Simulation summary

ordered Sn₀.₂₅Si₀.₇₅ [#156]
functional: PBEsol
volume: 23.3 Å³/atom

CaBi2 [Cmcm], (001) surface, 9.0 Å film
functional: PET-OMat-S (machine-learned potential)
surface energy: 0.43 J/m2

FeSi-type CrSi, (001) slab, film 9.1 angstroms in thickness
functional: LDA
remark: doubtful
work function: 4.63 eV
observed: CrSi (P213): work function = 3.47 eV (298 K)

ordered In₀.₅Ga₀.₂₅Al₀.₂₅As [#160], Hg_Ga center, 1 out of 4
functional: LDA
lattice constant a: 4.127 Å
lattice constant c: 40.67 Å
mean distance from the doped site to its 4 nearest neighbours: 2.575 Å
change in volume per atom: 0.906 %

GeBi4Te7 [P-3m1], neutral Bi vacancy (site 1 of 2), 36-atom cell
functional: r²SCAN
remark: doubtful: the moment doesn't fit the electron count, so bands are partly filled on this k-mesh
net spin moment of the cell: 1.203 μB
largest spin moment on one atom: 0.160 μB

Al₂S₃ [#9], neutral V_Al center (site 2 of 2), 30-site supercell
functional: r²SCAN
net spin moment of the cell: 1 μB
largest spin moment on one atom: 0.215 μB

Bi₂In₂Ni₃ [#12], (001) slab, film 10.2 angstroms in thickness
functional: SevenNet-0 (machine-learned potential)
surface energy: 0.56 J/m2

Al2GaB3N3P3 [P31m], neutral Al-on-B antisite (site 2 of 2), 36-atom cell, from the pure elements
functional: PET-OMat-S+D3(BJ) (machine-learned potential)
formation energy: -0.45 eV

zinc-blende HgTe
functional: PBE
remark: doubtful
shear modulus (Hill average): 10.39 GPa
Young's modulus (Hill average): 28.27 GPa
elastic constant C11: 41.37 GPa
elastic constant C12: 30.17 GPa
elastic constant C44: 15.69 GPa
Poisson's ratio (Hill average): 0.361
observed: shear modulus = 14.7 GPa, Young's modulus = 39.4 GPa (290 K, Hill average from single-crystal stiffnesses), C11 = 53.61 GPa (sphalerite, 300 K), C12 = 38.1 GPa (zincblende, 290 K), C44 = 21.16 GPa (single crystal, 290 K, ultrasonic), Poisson's ratio = 0.344 (isotropic average of measured elastic constants)

CuPt-ordered In₀.₅Ga₀.₅Sb, neutral V_In center, 28-site supercell
functional: PBE
mean outward shift of the defect site's first shell of neighbours: -0.441 Å
largest shift of a host atom: 0.530 Å

ordered In₀.₅Al₁.₅O₃ [#146], Zr_Al center (site 1 of 3), 1 out of 12
functional: PBEsol
substitution energy: 1.62 eV

Pd [Fm-3m], (111) surface, 11.2 Å film
functional: WC
remark: doubtful: it includes the strain energy of another functional's geometry
surface energy: 1.70 J/m2
observed: Pd (fcc, Fm-3m): mean surface energy = 2.1 J/m²

α-Si₂W, Nb_W center, 1 out of 9
functional: PBEsol
density of states within about 0.4 eV of the Fermi level: 0.172 states/eV per atom

Cd2ZnS2Se [I-4m2], (100) surface, 8.1 Å film
functional: PET-OMat-S (machine-learned potential)
surface energy: 0.30 J/m2

HfNbAl6 [C2/m], Sn substituting for Al (next to 8 Al, 3 Hf and 1 Nb), 1 in 18
functional: PET-OMat-S (machine-learned potential)
substitution energy: 0.64 eV

beta-N₄Sn₃, neutral Nᵢ center, Sn-rich case, periodic cell with 28 atoms
functional: PBEsol
formation energy: 0.71 eV

Li2ClBr [P4/mmm], neutral Li interstitial, 32-atom cell
functional: PBE
net spin moment of the cell: 1 μB
largest spin moment on one atom: 0.059 μB

AlB₃Ga₂N₆ [#8], (010) slab, film 12.9 angstroms in thickness
functional: r²SCAN
mean distance to the nearest neighbour: 1.586 Å
distance between the film's outermost nuclei: 12.35 Å
shortest distance between two atoms: 1.454 Å

AuNi₂TiZn₂ [#99]
functional: revPBE
theoretical band gap: 0.00 eV

AlGa₂Li₃S₆ [#5], two-dimensional crystal, 2-layer
functional: PBE+D3
electron affinity: 4.47 eV

C₃HfTa₂ [#71], B_C center (site 1 of 2), biaxial ε∥ = -1.5% in (001) ({110} in cubic indices), 1/15 substitution
functional: r²SCAN
density of states within about 0.4 eV of the Fermi level: 0.255 states/eV per atom

TaW [#40]
functional: EAM (force field)
volume: 17.2 Å³/atom

ordered Hg₀.₅Zn₀.₅Se [#186], (101̄0) slab, film 10.8 angstroms in thickness
functional: HSE06
theoretical band gap: 1.30 eV

Co₂NiSi₆ [#164]
functional: LDA
lattice constant a: 3.739 Å
lattice constant c: 9.220 Å

Ag2In [R-3m]
functional: r²SCAN
theoretical band gap: 0.00 eV

GeSiTi [#13], (001) slab, film 9.0 angstroms in thickness
functional: PBEsol
work function: 4.74 eV

ordered Mg₀.₂₅Cd₀.₂₅Zn₀.₅O [#121]
functional: PBEsol
electron effective mass: 0.16 m_e

MoN₄Nb₂Ti [#187], Sb_Mo center, 1 out of 4
functional: r²SCAN
density of states within about 0.4 eV of the Fermi level: 0.473 states/eV per atom

AgAuSSe [#160], (112̄0) slab, film 4.0 angstroms in thickness
functional: LDA
work function: 5.88 eV

ordered Al₀.₂In₀.₄Ga₀.₄P [#119], As_P center (next to 4 In), 1 out of 25
functional: LDA
remark: doubtful: it includes the strain energy of another functional's geometry
substitution energy: 0.16 eV

ordered Hf₀.₂₅Ti₀.₇₅ [#44]
functional: PBEsol
density of states within about 0.2 eV of the Fermi level: 1.060 states/eV per atom
mean Fermi velocity: 2.623 10⁵ m/s

CuO₃Sr₂ [#71], (010) slab, film 3.9 angstroms in thickness
functional: PBEsol
surface energy: 1.02 J/m2